Computed values

formula, symmetry, case, functional, remark, result, expt.
Sc2S3, Fddd, "Sb substituting for S (site 2 of 2), 1 in 24", DD-RSH-CAM, "doubtful: a hybrid seldom loses a moment, so this one has probably kept a false state from its start", computed widest band gap in the vicinity of the Fermi level 0.663 eV; computed energy separation between the highest filled and lowest empty states 0.000 eV; total magnetization of the cell 0.000 μ_B; maximum site-projected spin moment 0.022 μ_B, undoped Sc2S3 (Fddd): band gap 2.8 eV
cubic Hf3N4, -, "Mn replacing Hf (Mn_{Hf}), 1/12 substitution", PBE0, "doubtful: the moment doesn't fit the electron count, so bands are partly filled on this k-mesh", computed widest band gap in the vicinity of the Fermi level 0.790 eV; computed energy separation between the highest filled and lowest empty states 0.000 eV; total magnetization of the cell 3.75 μ_B; maximum site-projected spin moment 3.622 μ_B, "undoped Hf3N4 (I-43d): band gap 1.8 eV (at an unstated temperature, by x-ray absorption and emission)"
In3Ga4AlAs8, Amm2, "neutral missing In atom (V_{In}) (site 2 of 3), periodic cell with 32 atoms", TASK, -, computed widest band gap in the vicinity of the Fermi level 1.111 eV; computed energy separation between the highest filled and lowest empty states 0.000 eV, -
MgGa2SnN4, I-42m, "In replacing Sn (In_{Sn}), 1/4 substitution", HSE06 hybrid DFT, doubtful, computed widest band gap in the vicinity of the Fermi level 1.674 eV; total magnetization of the cell 1 μ_B, -
Rb2As2SSe3, P1, -, r²SCAN50, -, computed widest band gap in the vicinity of the Fermi level 4.596 eV; computed energy separation between the highest filled and lowest empty states 4.596 eV, -
Cs2Tl3Br5, C2/m, "neutral F in an interstitial position (F_{i}), periodic cell with 30 atoms", optPBE-vdW, -, computed widest band gap in the vicinity of the Fermi level 2.759 eV; computed energy separation between the highest filled and lowest empty states 0.000 eV, -
Cd5HgS3Se3, P3m1, "Ga substituting for Hg, 1 in 4", HSE06 hybrid DFT, -, computed widest band gap in the vicinity of the Fermi level 1.101 eV; computed energy separation between the highest filled and lowest empty states 0.000 eV, -
α-SrSiO3, C2/c, -, PBE0, -, computed widest band gap in the vicinity of the Fermi level 7.154 eV; computed energy separation between the highest filled and lowest empty states 7.154 eV, -
MgAc2O4, I4/mmm, "N substituting for O (next to 2 Mg), 1 in 20", HSE06 hybrid DFT, -, computed widest band gap in the vicinity of the Fermi level 2.305 eV; computed energy separation between the highest filled and lowest empty states 2.305 eV; total magnetization of the cell 1 μ_B; maximum site-projected spin moment 0.668 μ_B, -
SnGe3O8, Pmmm, "F replacing O (F_{O}) (site 3 of 4), 1/32 substitution", r2SCAN meta-GGA, -, computed widest band gap in the vicinity of the Fermi level 1.649 eV; computed energy separation between the highest filled and lowest empty states 0.000 eV, -
La4SSe5, Immm, -, DFT (PBEsol), -, computed widest band gap in the vicinity of the Fermi level 0.502 eV; computed energy separation between the highest filled and lowest empty states 0.502 eV, -
RhTaO4, P2/c, -, DSH, -, computed widest band gap in the vicinity of the Fermi level 3.038 eV; computed energy separation between the highest filled and lowest empty states 3.038 eV, -
LuSBr, Pmmn, "I replacing S (I_{S}), 1/8 substitution", rev-vdW-DF2, -, computed widest band gap in the vicinity of the Fermi level 2.448 eV; computed energy separation between the highest filled and lowest empty states 0.000 eV, -
Sn3O4, P21/c, -, HSE06+D3(BJ), -, computed widest band gap in the vicinity of the Fermi level 2.524 eV; computed energy separation between the highest filled and lowest empty states 2.524 eV, "Sn3O4 (P21/c): band gap 2.46 eV (powder, nanostructure, UV-vis diffuse reflectance)"
PdPbF6, R-3, -, HSE06 hybrid DFT, -, computed widest band gap in the vicinity of the Fermi level 3.547 eV; computed energy separation between the highest filled and lowest empty states 3.547 eV, -
ScAuO3, Cmmm, -, LC-ωPBE, -, computed widest band gap in the vicinity of the Fermi level 8.032 eV; computed energy separation between the highest filled and lowest empty states 8.032 eV, -
Mg2Cd2S3Se, Cm, -, TPSSh, -, computed widest band gap in the vicinity of the Fermi level 2.652 eV; computed energy separation between the highest filled and lowest empty states 2.652 eV, -
Ag2ZnSiS4, Pc, "Cd substituting for Ag (site 1 of 2), 1 in 8", DFT (PBEsol), -, computed widest band gap in the vicinity of the Fermi level 1.406 eV; computed energy separation between the highest filled and lowest empty states 0.000 eV, "undoped Ag2ZnSiS4 (Pc): optical gap 3.28 eV (at an unstated temperature, by diffuse reflectance spectroscopy)"
hexagonal LiO, P63/mmc, -, TPSSh, -, computed widest band gap in the vicinity of the Fermi level 3.601 eV; computed energy separation between the highest filled and lowest empty states 3.601 eV, "optical gap 3.0 eV (powder, 295 K, UV/Vis diffuse reflectance)"
Cd8S5SeTe2, Pmm2, "neutral missing Te atom (V_{Te}), periodic cell with 32 atoms", HSE06 hybrid DFT, -, computed widest band gap in the vicinity of the Fermi level 1.575 eV; computed energy separation between the highest filled and lowest empty states 1.575 eV, -
SnGeO4, Pmmm, "Pb replacing Sn (Pb_{Sn}) (site 2 of 2), 1/6 substitution", HSE06 hybrid DFT, -, computed widest band gap in the vicinity of the Fermi level 2.332 eV; computed energy separation between the highest filled and lowest empty states 2.332 eV, -
6H hexagonal perovskite Ba3SrTa2O9, -, -, GW (G0W0 from r²SCAN), -, computed widest band gap in the vicinity of the Fermi level 6.183 eV; computed energy separation between the highest filled and lowest empty states 6.183 eV, -
LiCl, F-43m, "Cd replacing Li (Cd_{Li}), 1/27 substitution", N12-SX, -, computed widest band gap in the vicinity of the Fermi level 4.231 eV; computed energy separation between the highest filled and lowest empty states 0.954 eV; total magnetization of the cell 1 μ_B; maximum site-projected spin moment 0.352 μ_B, "undoped LiCl (NaCl structure, Fm-3m): band gap 9.4 eV"
ZrSn3S5Se3, P3m1, "neutral missing S atom (V_{S}) (site 4 of 5), periodic cell with 36 atoms", MGGAC, -, computed widest band gap in the vicinity of the Fermi level 1.031 eV; computed energy separation between the highest filled and lowest empty states 1.031 eV, -